{"formula": "ordered Sn0.5Ge0.5O2 (100) surface", "sg": "Cmmm", "case": "9.8 Å film", "xc": "LDA", "remark": "doubtful: it includes the strain energy of another functional's geometry", "surface energy per unit area [J/m2]": 1.44}
{"formula": "ordered Si0.5Ge0.5", "sg": "R-3m", "case": "carbon-for-germanium substitution, under -1% of biaxial strain in the (0001) plane ({111} on the underlying cubic axes), 1 in 14", "xc": "HSE06@PBE", "calculated largest spacing between adjacent energy levels near the Fermi level [eV]": 0.948, "calculated energy gap between occupied and unoccupied states [eV]": 0.948, "expt.": "Si0.5Ge0.5 (alloy, amorphous): optical gap 1.45 eV (film, hydrogenated a-Si,Ge:H, about 50 at.% Ge, glow discharge, Tauc plot)"}
{"formula": "La2Sb (100) surface", "sg": "I4/mmm", "case": "9.1 Å film", "xc": "PBE", "remark": "doubtful: it includes the strain energy of another functional's geometry", "surface energy per unit area [J/m2]": 0.86}
{"formula": "CaB6 (calcium boride)", "sg": "Pm-3m", "case": "(110) surface plane, 11.7 Å film", "xc": "r²SCAN", "work function [eV]": 5.16, "expt.": "CaB6 (Pm-3m): work function 2.86 eV (thermionic emitter)"}
{"formula": "ThCr2Si2-type BaNi2As2 (100) surface", "case": "4.2 Å film", "xc": "PBEsol", "remark": "doubtful: it includes the strain energy of another functional's geometry", "surface energy per unit area [J/m2]": 0.95}
{"formula": "Ta2O5 (ditantalum pentoxide)", "sg": "Cmmm", "case": "(010) surface plane, 19.7 Å film", "xc": "PBEsol", "remark": "doubtful: it includes the strain energy of another functional's geometry", "surface energy per unit area [J/m2]": 0.79}
{"formula": "MnZn4Se5", "sg": "Cm", "xc": "r²SCAN", "maximum local spin moment [Bohr magnetons]": 4.323}
{"formula": "ordered Cd0.5Zn0.5S0.5Se0.5", "sg": "Pmm2", "case": "neutral selenium antisite on the sulfur site, under +0.75% of biaxial strain in the (100) plane ({100} on the underlying tetragonal axes), 32-atom cell, from the pure elements", "xc": "PET-OMAD-S (machine-learned potential)", "formation energy E_f [eV]": 0.19}
{"formula": "zincblende zinc telluride (110) surface", "case": "10.9 Å film", "xc": "PBE0@PBE", "calculated bandgap [eV]": 3.13, "expt.": "bulk ZnTe (cubic, F-43m): band gap 2.26 eV (300 K)"}
{"formula": "Ca3Ag3Sb2As", "sg": "P-62m", "xc": "PBEsol", "highest zone-center phonon frequency of the computed cell [cm^-1]": 224.5}
{"formula": "stishovite (silicon(IV) oxide)", "xc": "PBE", "calculated bandgap [eV]": 5.01, "expt.": "optical gap 8.75 eV (single crystal, 290 K, optical absorption threshold)"}
{"formula": "ordered Ta0.25Nb0.75P", "sg": "P1", "case": "tungsten-for-niobium substitution (site 1 of 3), 1 in 9", "xc": "PBE", "unit cell dimension a [Å]": 3.341, "unit cell dimension b [Å]": 6.155, "lattice constant c [Å]": 6.661, "⟨d⟩ from the doped site to its 6 NNs [Å]": 2.512, "per-atom volume change ΔV/V0 [%]": -0.920}
{"formula": "ordered AlAs0.5Sb0.5", "sg": "P3m1", "case": "neutral native arsenic interstitial, 48-atom cell", "xc": "r²SCAN", "remark": "doubtful", "total spin moment ms of the cell [Bohr magnetons]": 0.110, "maximum local spin moment [Bohr magnetons]": 0.015}
{"formula": "BaLaGaO4", "sg": "P212121", "case": "cadmium-for-gallium substitution, 1 in 4", "xc": "LAK", "total spin moment ms of the cell [Bohr magnetons]": 1, "maximum local spin moment [Bohr magnetons]": 0.270}
{"formula": "ZrSi2", "sg": "Fddd", "case": "(110) surface, 8.8 Å film", "xc": "PBE", "surface energy per unit area [J/m2]": 1.98}
{"formula": "ordered In0.5Ga0.5Se", "sg": "R3m", "xc": "HSE03", "calculated minimum direct band gap [eV]": 0.823}